Calculated properties

KCu₂NbS₄ [No. 40] by r²SCAN → density 3.41 g/cm³, energy above competing phases -8 meV/atom, cohesive energy 4.36 eV/atom
Cs3ScF6 [P4/mnc] by DD-r²SCANH with spin-orbit coupling → excess of the least direct gap over the band gap by DD-r2SCANH 0.07 eV
Ag₂MgSiSe₂S₂ [No. 5] by the study of doping limits (r²SCAN, against HSE06's band edges) → n-type doping limit below the conduction-band bottom 0.91 eV, p-type doping limit above the valence-band top 0.19 eV, higher doping limit 0.91 eV
PdIn₃₁S₃₂ [No. 8] by r²SCAN (remark: the magnetic order is undecided) → magnetic moment 0.02 μB/atom
FeB₂ [No. 62] by r²SCAN, from the elastic constants → longitudinal sound speed of a polycrystal 10.50 km/s, shear sound speed of a polycrystal 6.49 km/s, Debye temperature from the elastic constants 1108 K
Sr₂H₃I [No. 164] by r²SCAN+rVV10 → magnetic moment 0.00 μB/atom
FeSi-type RuSi [No. 198], cobalt interstitial (Coᵢ) by r²SCAN, against HSE06's band edges → defect's donor level, below the conduction-band bottom 0.30 eV, defect's acceptor level, above the valence-band top 0.57 eV, defect's deepest level, from the nearer band edge 0.30 eV
TiNb₇ [No. 139], (116) face by r²SCAN → surface energy 2.25 J/m2
LaRh₃B₂ [No. 191] by r²SCAN → volume 13.6 Å³/atom [observed: volume 13.63 Å³/atom (diffraction)]
In2Ti5N3 [R-3m] by GGA-PBEsol → shear modulus 106 GPa, Young's modulus 262 GPa
Bi₃SbTe₆ [No. 11] by r²SCAN+D4 → magnetic moment 0.00 μB/atom
La₅Sn₃ [No. 193] by r²SCAN+rVV10 → formation energy -0.84 eV/atom
Bi2Ga4S9 [P21/m] by r²SCAN+rVV10 → shear modulus 21 GPa, Young's modulus 54 GPa
Mg2Ir3Si [R-3m], (0001) surface by the study of adsorption in HSE06+D4 (starting from r²SCAN's structures) → adsorption energy of H by HSE06+D4 -0.75 eV, adsorption energy of CO by HSE06+D4 -2.56 eV, adsorption energy of H less that of CO by HSE06+D4 1.81 eV
Hf₆Ni₈Be₁₅ [No. 225] by GGA-PBEsol → density 8.67 g/cm³, energy above competing phases -11 meV/atom, states at Fermi level 0.59 per eV per atom
Ca₂PdGa₃ [No. 8] by r²SCAN → magnetic moment 0.00 μB/atom
Hf₃Pd₁₂Cd [No. 123] by r²SCAN → density 12.62 g/cm³, energy above competing phases -2 meV/atom, cohesive energy 5.10 eV/atom, states at Fermi level 0.23 per eV per atom
AcHg₂Sn [No. 225] by r²SCAN → magnetic moment 0.00 μB/atom
CdGe₂I₆ [No. 162] by r²SCAN+rVV10 → density 5.27 g/cm³, energy above competing phases 5 meV/atom, cohesive energy 2.46 eV/atom
InTeS₂ [No. 166], (0001) face by RPBE → adsorption energy of H by RPBE 0.49 eV
SrCa2O3 [P-3m1], interstitial Cu by a hydrogen-like model (on r²SCAN's band mass) (remark: a hydrogen-like estimate) → defect's donor level, below the conduction-band bottom 0.03 eV
HgZn₂Te₃ [No. 9], (010) face by r²SCAN → surface energy 0.23 J/m2
CaRu4B4 [I41/acd] by r²SCAN → formation energy -0.39 eV/atom
LaAgO₃ [No. 167] by r²SCAN+rVV10 → elongation of the equilibrium shape 1, flatness of the equilibrium shape 1.159, share of the equilibrium shape on its main form of face 53 %, mean surface energy of the equilibrium shape 0.97 J/m², formation energy of a 5 nm particle -1.827 eV per atom, sphericity of the equilibrium shape 0.91